Q: What does HSE06 give for Al1 Hf2 in Cmcm?
A: The theoretical band-gap energy is 0.0 eV.

Task: estimate the PBEsol result for ordered Zr4CuAs0.5P0.5 in P4/m (at 20 GPa).
Answer: theoretical band-gap energy 0.0 eV

Q: What does rev-vdW-DF2 give for Li1 Mg1 Pd1 Sn1 in F-43m?
A: The theoretical band-gap energy is 0.0 eV.

Q: What does r2SCAN give for Co3 Ni1 in Pmmn?
A: The theoretical band-gap energy is 0.0 eV.

Q: What does M11-L give for Hf1 Rh5 in Cmmm?
A: The theoretical band-gap energy is 0.0 eV.

Q: What does TASK give for Ag1 C2 N2 Na1 in R-3m?
A: The theoretical band-gap energy is 3.6 eV.

Q: What does r2SCAN+SOC give for Mg2 Pd3 Pt1 in Cmmm (+2.25% biaxial strain in the (001) plane)?
A: The theoretical band-gap energy is 0.0 eV.

Task: estimate the HSE03 result for S2 Se4 Sn1 Zr2 in P3m1 (on the lattice of Zr2TiS2Se4).
Answer: theoretical band-gap energy 0.5 eV

Task: estimate the PBEsol result for MgZn3Se4 in C2/m (remark: doubtful: the gap is so narrow that the bands may be crossed or inverted).
Answer: theoretical band-gap energy 0.1 eV

Q: What does LAK give for Sn3O4 in P21/c?
A: The theoretical band-gap energy is 2.1 eV.
As measured, Sn3O4 (P21/c) has a band gap of 2.61 eV (nanostructure, diffuse reflectance).

Task: estimate the HSE06 result for As1 Mn1 Mo1 in P-43m.
Answer: theoretical band-gap energy 0.0 eV

Q: What does PBEsol+DMFT give for Co1 Ti7 in Im-3m?
A: The theoretical band-gap energy is 0.0 eV.

Task: estimate the GW (G₀W₀@PBE) result for CsRbBrI in P4/mmm.
Answer: theoretical band-gap energy 6.0 eV

Q: What does HSE06 give for Li1 Ta1 Te2 in P6_3/mmc?
A: The theoretical band-gap energy is 0.9 eV.

Task: estimate the vdW-DF3-opt2 result for Ca1 Co1 Ge2 Ru1 in F222 (I-4m2 order).
Answer: theoretical band-gap energy 0.0 eV

Q: What does PBEsol+D3(BJ) give for C3H5N5 in P2_1/c (at 1 GPa)?
A: The theoretical band-gap energy is 3.5 eV.

Task: estimate the BLYP result for Co1 Cu1 Rh1 Ti1 in Pmmm.
Answer: theoretical band-gap energy 0.0 eV

Task: estimate the HSE06 result for Ge2 Ni1 Pd1 in P2_1/m.
Answer: theoretical band-gap energy 0.0 eV

Q: What does PBEsol give for Ta2Mn3Ge in R-3m (spins 120° order)?
A: The theoretical band-gap energy is 0.0 eV.

Q: What does PBEsol give for Pb4GaTaO8 in Cmmm (at 6 GPa)?
A: The theoretical band-gap energy is 1.6 eV.

Task: estimate the HSE06 result for Ca1 Fe1 Ge2 Ir1 in I-4m2 (+1.5% biaxial strain in the (100) plane, other dimensions held).
Answer: theoretical band-gap energy 0.0 eV

Task: estimate the MGGAC result for Ni1 Sc1 W1 in Imma.
Answer: theoretical band-gap energy 0.0 eV

Task: estimate the evGW0@r2SCAN result for Hf1 O6 Pb2 Sn1 in P4/mmm.
Answer: theoretical band-gap energy 2.7 eV

Task: estimate the AM05 result for C1 Nb1 Zr1 in P-3m1 (at 5 GPa).
Answer: theoretical band-gap energy 0.0 eV